{"compound": "ScIr₂Ga₃", "space_group": "Cmcm, orthorhombic", "method": "r²SCAN", "CIE 1976 lightness": 78, "a*": 0.00, "b*": 6, "metric chroma C*ab": 6}
{"compound": "Hf₃Zr₃MnBi₂", "space_group": "P6̄2m, hexagonal", "method": "r²SCAN", "density of states at the Fermi energy [per eV per atom]": 0.47}
{"compound": "C₁₀H₁₇Cl₅ORuS₂", "space_group": "P1̄, triclinic", "system": "Mössbauer hyperfine parameters of 99Ru", "method": "r2SCAN+rVV10", "Ru isomer shift relative to Ru metal [mm/s]": -0.31, "Ru quadrupole coupling constant [mm/s]": 0.25, "Vzz at the Ru nucleus [×10²¹ V/m²]": 3.24, "asymmetry parameter η of the Ru EFG tensor": 0.89}
{"compound": "Ba₄InBi₈", "space_group": "Pmm2, orthorhombic", "method": "r2SCAN+rVV10", "Ba 5d contribution to N(EF) in states per eV per Ba atom": 0.20, "In 5s contribution to N(EF) in states per eV per In atom": 0.10, "In 5p contribution to N(EF) in states per eV per In atom": 0.14, "Bi 6s contribution to N(EF) in states per eV per Bi atom": 0.026, "Bi 6p contribution to N(EF) in states per eV per Bi atom": 0.40}
{"compound": "Ag₂USb₂S₆", "space_group": "C2/m, monoclinic", "method": "r²SCAN", "E above hull [meV per atom]": 56, "cohesive energy [eV/atom]": 3.72, "volumetric mass density [g/cm3]": 5.54, "formation enthalpy with spin-orbit coupling [eV/atom]": -0.624}
{"compound": "NiPt₂Te₄", "space_group": "C2/m, monoclinic", "method": "r²SCAN", "ε′(633 nm)": -9.6, "ε″(633 nm)": 17}
{"compound": "C₆H₁₆F₄N₂Si", "space_group": "P2₁, monoclinic", "method": "r2SCAN+rVV10 shifted to the HSE06 gap", "refractive index (589 nm, nearly ⊥ bc plane)": 1.53, "n (E ∥ b, λ = 589 nm)": 1.53, "n (λ = 589 nm, E at 7° to c)": 1.54}
{"compound": "Sc₄Zr₉Zn₁₁", "space_group": "Cmmm, orthorhombic", "method": "r²SCAN", "Sc 3d orbital occupancy per atom": 2.1, "occupied Sc 3d band centre relative to EF [eV]": -1.38, "Zr 4d orbital occupancy per atom": 3.5, "occupied Zr 4d band centre relative to EF [eV]": -1.56, "Zn 3d orbital occupancy per atom": 9.9, "occupied Zn 3d band centre relative to EF [eV]": -7.19}
{"compound": "P3-NaVS₂", "method": "HSE", "calculated band gap [eV]": 1.6}
{"compound": "Ba3Mn2RuO9", "space_group": "R3m", "method": "HSE", "calculated band gap [eV]": 1.8}
{"compound": "Na₄Yb₂SiP₄", "space_group": "Cc, monoclinic", "method": "r²SCAN", "mean Bader charge on sodium atoms [e]": 0.81, "mean Bader charge on ytterbium atoms [e]": 1.42, "mean Bader charge on silicon atoms [e]": 1.78, "mean Bader charge on phosphorus atoms [e]": -1.96}
{"compound": "MgIn₂Se₂S₂", "space_group": "R3̄m, rhombohedral", "method": "r2SCAN+rVV10", "m*_DOS (electrons) [m₀]": 0.17, "effective density of states in the conduction band at room temperature [per cm³]": 1.8e+18, "energy separation to the next conduction band [eV]": 1.03, "effective mass (holes) [m₀]": 2.7, "mh* (DOS) [m₀]": 8.1, "effective DOS Nv (T = 300 K) [per cm³]": 5.8e+20}
{"compound": "CdGa₂Se₃S", "space_group": "P1, triclinic", "method": "r2SCAN+rVV10", "electron effective mass along a direction 22° from [11̄1̄] [m₀]": 0.17, "electron effective mass along a direction 21° from [110] [m₀]": 0.18, "me* at 11° from the ab-plane normal [m₀]": 0.25}
{"compound": "K2NaFeO3", "space_group": "Cmme", "method": "r2SCAN+U", "splitting between the top valence band and the next same-spin band [eV]": 0.00}
{"compound": "CdPaTaO₆", "space_group": "P3̄1c, trigonal", "method": "r²SCAN", "shortest Ta–O distance [Å]": 1.99, "shortest Pa–O distance [Å]": 2.18, "shortest Cd–O distance [Å]": 2.37}
{"compound": "Sc2Au4Zn3", "space_group": "C2/m", "method": "r²SCAN", "mean Bader charge on scandium atoms [e]": 1.67, "mean Bader charge on gold atoms [e]": -1.05, "mean Bader charge on zinc atoms [e]": 0.28}
{"compound": "K₂TlPdF₆", "space_group": "C2/m, monoclinic", "method": "r²SCAN", "splitting between the top valence band and the next same-spin band [eV]": 0.99}
{"compound": "CsH₃P₂O₇·H₂O", "space_group": "P1̄, triclinic", "method": "r2SCAN shifted to the HSE06 gap", "RI at 589 nm (vibration direction 39° from a)": 1.50, "589 nm refractive index along an indicatrix axis inclined at 33° to b": 1.53, "n (λ = 589 nm, E at 50° to c)": 1.54}
{"compound": "LaTi₂Sn", "space_group": "Cmcm, orthorhombic", "method": "r²SCAN", "Vzz at the La nucleus [×10²¹ V/m²]": 2.06, "asymmetry parameter η of the La EFG tensor": 0.08, "abs(CQ) for La [MHz]": 10.3, "highest pure quadrupole resonance frequency of lanthanum [MHz]": 2.20, "Vzz at the Sn nucleus [×10²¹ V/m²]": 5.76, "asymmetry parameter η of the Sn EFG tensor": 0.07}
{"compound": "SrZn₂Sb₂", "space_group": "P3̄m1, trigonal", "measured": "band gap 0.27 eV (polycrystal, thermal gap from the Seebeck maximum)", "method": "GW (G0W0 from HSE06)", "calculated band gap [eV]": 0.5}
{"compound": "Hf8Ni3Ag", "space_group": "P4/mmm", "method": "r²SCAN", "density of states at the Fermi energy [per eV per atom]": 0.66}
{"compound": "TiNb₂Rh₉", "space_group": "P4/mmm, tetragonal", "method": "r²SCAN", "Vzz at the Ti nucleus [×10²¹ V/m²]": 0.17, "asymmetry parameter η of the Ti EFG tensor": 0.00, "abs(CQ) for Ti [MHz]": 1.01, "highest pure quadrupole resonance frequency of titanium [MHz]": 0.216, "Vzz at the Nb nucleus [×10²¹ V/m²]": -0.13, "asymmetry parameter η of the Nb EFG tensor": 0.00}
{"compound": "RbPu2S6", "space_group": "Immm", "method": "r2SCAN+rVV10", "saturation magnetisation μ_0M_s [T]": 0.47, "P(EF) [%]": 100}
{"compound": "Sc₂Zn₃Al₃", "space_group": "Pmmm, orthorhombic", "method": "r²SCAN", "Sc 3d orbital occupancy per atom": 2.3, "occupied Sc 3d band centre relative to EF [eV]": -1.59, "Zn 3d orbital occupancy per atom": 9.9, "occupied Zn 3d band centre relative to EF [eV]": -7.25, "Al 3p orbital occupancy per atom": 2.6, "occupied Al 3p band centre relative to EF [eV]": -2.99}